{"formula": "orthorhombic PdSi", "xc": "DFT-r2SCAN", "shear modulus [GPa]": 67, "Young's modulus [GPa]": 176}
{"formula": "As1 Pb1 S1 Sn1", "sg": "P4/nmm", "xc": "DFT-r2SCAN", "density [g/cm³]": 6.86, "energy above competing phases [meV/atom]": 63, "cohesive energy [eV/atom]": 3.28, "states at Fermi level [per eV per atom]": 0.18}
{"formula": "As1 Cs1 Mn2 S1", "sg": "Cmmm", "xc": "r²SCAN+rVV10", "density [g/cm³]": 4.65, "energy above competing phases [meV/atom]": -37, "cohesive energy [eV/atom]": 3.74}
{"formula": "Eu1 Ge2 Ru2", "sg": "I4/mmm", "xc": "DFT-r2SCAN", "shear modulus [GPa]": 60, "Young's modulus [GPa]": 152}
{"formula": "LuCu4Ag", "sg": "F-43m", "xc": "DFT-r2SCAN", "formation energy [eV/atom]": -0.23}
{"formula": "Cl4 Cr1 Ti1", "sg": "C2/c", "xc": "r²SCAN+U+rVV10", "largest altermagnetic splitting [eV]": 0.10, "mean altermagnetic splitting [eV]": 0.021, "lead of the best altermagnetic order over the best other [meV per magnetic atom]": 6.6}
{"formula": "Fe1 Na1 Ni1 O3", "sg": "P3m1", "xc": "DFT-r2SCAN", "volume [Å³/atom]": 10.1}
{"formula": "Co1 I1 Mn1", "sg": "F-43m", "xc": "r²SCAN+rVV10", "formation energy [eV/atom]": 0.40}
{"formula": "Co1 Ge1 Na2 O4", "sg": "Pc", "xc": "DFT-r2SCAN", "spin polarisation of a current along its best direction [%]": 0.0, "largest altermagnetic splitting [eV]": 0.00, "mean altermagnetic splitting [eV]": 0.000, "lead of the best altermagnetic order over the best other [meV per magnetic atom]": -0.6}
{"formula": "Br1 Ir1 Se1", "sg": "Pmn2₁", "xc": "r²SCAN+rVV10", "density [g/cm³]": 9.22, "energy above competing phases [meV/atom]": 213, "cohesive energy [eV/atom]": 4.09}
{"formula": "Al2 Sb2 Te3 Zn3", "sg": "Imm2", "xc": "r²SCAN+rVV10", "volume [Å³/atom]": 28.5}
{"formula": "Al1 Ge1 Li1 O4", "sg": "Imma", "xc": "DFT-r2SCAN", "magnetic moment [μB/atom]": 0.00}
{"formula": "Li1 Na1 O2 Rb2", "sg": "P4/nmm", "xc": "DFT-r2SCAN", "bulk modulus [GPa]": 30}
{"formula": "Ac1 Pt3 Sn3 Th2", "sg": "P6₃/mcm", "xc": "DFT-r2SCAN", "volume [Å³/atom]": 25.4}
{"formula": "MgAl2O4 spinel", "sg": "Fd-3m", "experiment": "volume = 9.42 Å³/atom (diffraction)", "xc": "DFT-PBE", "volume [Å³/atom]": 9.7}
{"formula": "BeB2N2", "sg": "P63/mmc", "xc": "DFT-r2SCAN", "density [g/cm³]": 2.76, "cohesive energy [eV/atom]": 5.70, "states at Fermi level [per eV per atom]": 0.07}